First-principles data

tetragonal Na3HI2 (P4/mmm) by PBE+D3 => electron effective mass 0.35 m_e
defect chalcopyrite CdGa2Se4, -1% biaxial strain in the (001) plane by DFT (PBE) => strain normal to the (001) plane 1.078 %
high quartz (SiO2) by PBE0@PBE => calculated band gap 8.21 eV [experiment: SiO2 (amorphous, fused silica): band gap 9.0 eV (298 K)]
BaSrHf2O6 (Fm-3m) by DFT (LDA) (remark: doubtful: it includes the strain energy of another functional's geometry) => formation energy -3.77 eV/atom
tetragonal Sr2RuO2S2 (I4/mmm), -1.5% biaxial strain in the (110) plane by DFT (PBEsol) => lattice constant a 4.011 Å, lattice constant c 14.45 Å, density 5.324 g/cm³, mean distance to the nearest neighbour 2.325 Å, shortest distance from Ru to its first shell of neighbours 2.005 Å, longest distance from Ru to its first shell of neighbours 2.005 Å
TaNb5N6 (Pmm2), +2% uniaxial strain along [100] by DFT (PBE) => energy relative to the unstrained cell 5.768 meV/atom, uniaxial stress, positive in tension 8.915 GPa
monoclinic Ca4Cr6WO16 (C2) by PBE+U => magnetic moment 0.00 μB/atom
brookite TiO2 by DFT (LDA) => volume 10.4 Å³/atom [experiment: volume 10.72 Å³/atom (diffraction)]
monoclinic ordered Sn0.5Si0.5O2 (P21/c), +2.4% biaxial strain in the (001) plane, other dimensions held by HSE06@PBE => calculated smallest direct gap 3.558 eV
Cd5S3SeTe (Imm2) by DFT (LDA) => electron effective mass 0.06 m_e
hexagonal diamond Si by rSCAN => lowest optical phonon at the zone centre (negative if imaginary) 110.8 cm⁻¹
rock-salt GaP by DFT (PBE) => formation energy -0.02 eV/atom [experiment: GaP (cubic, F-43m): formation enthalpy -102.5 kJ/mol (298 K)]
monoclinic ScMo2Cr (P2/m) by DFT (PBEsol) => formation energy 0.22 eV/atom
cubic VNiSi (F-43m) by DFT (PBE) => bulk modulus 167 GPa
B2 NbRu (Pm-3m) by optB86b-vdW => density of states within about 0.2 eV of the Fermi level 1.612 states/eV per atom, mean Fermi velocity 3.287 10⁵ m/s
Fe2Co3Pt (Cmmm), -3% biaxial strain in the (001) plane, other dimensions held by DFT (PBE) => mean distance to the nearest neighbour 2.403 Å, shortest distance from Co to its first shell of neighbours 2.380 Å, longest distance from Co to its first shell of neighbours 2.941 Å
monoclinic ordered MoS1.75Se0.25 (Pm), -3% biaxial strain in the (001) plane by PBE+D3(BJ) => longest distance from Se to its first shell of neighbours 2.507 Å, strain normal to the (001) plane 1.108 %
rhombohedral ordered GaP0.8As0.2 (R3m), -1.6% uniaxial strain along [1-100] by DFT (PBEsol) => volume 20.4 Å³/atom
HfTi2Ni3Sn3 (Imm2), +1.6% uniaxial strain along [001], other dimensions held by DFT (PBE) => mean distance to the nearest neighbour 2.584 Å, shortest distance from Ni to its first shell of neighbours 2.566 Å, longest distance from Ni to its first shell of neighbours 2.674 Å
orthorhombic Pb2HfTiO6 (Imm2) by DFT (r2SCAN) => volume 13.3 Å³/atom
tetragonal Cs2LuTa2O8 (P4/mmm) by SevenNet-0 (machine-learned potential) => shear modulus (Hill average) 21.21 GPa, Young's modulus (Hill average) 56.52 GPa, elastic constant C11 176.0 GPa, elastic constant C12 8.19 GPa, elastic constant C13 27.85 GPa, elastic constant C33 65.97 GPa
cubic fluorite SnO2 by DFT (PBE) => formation energy -1.36 eV/atom [experiment: SnO2 (tetragonal, P42/mnm): formation enthalpy -580.7 kJ/mol, or -2.006 eV/atom (298 K)]
tetragonal Ta5Nb2Ru7 (P4/mmm) by MACE-MPA-0 (machine-learned potential) => bulk modulus 206 GPa
trigonal Cd4SSeTe2 (P3m1), -0.75% biaxial strain in the (0001) plane by HSE06@PBE => calculated band gap 0.78 eV
trigonal Ag5InAsO6 (P312) by SevenNet-0 (machine-learned potential) => volume 13.9 Å³/atom
orthorhombic SnSi2O6 (C222), at 4 GPa by DFT (PBEsol) => electron effective mass 0.62 m_e
half-Heusler ErNiSb by DFT (PBEsol) => magnetic moment 0.93 μB/atom
α-Cs3Sb2Cl9 (P321), -2.25% biaxial strain in the (11-20) plane by GLLB-SC => electron effective mass 1.10 m_e
hexagonal ZrC (P63mc), -3% biaxial strain in the (0001) plane, other dimensions held by PET-MAD-S 1.6 (machine-learned potential) => energy relative to the unstrained cell 33.90 meV/atom, mean in-plane stress, positive in tension -11.68 GPa
cubic Ta3TiB4 (Pm-3m) by PET-OMat-S (machine-learned potential) (remark: without LO-TO splitting) => highest zone-center phonon 620 cm-1
trigonal ZrOS (P3m1) by DFT (r2SCAN) => electron effective mass 1.22 m_e
SnSSe, 2D slab, -2% biaxial strain in its plane by DFT (PBEsol) (remark: doubtful) => electron affinity 5.28 eV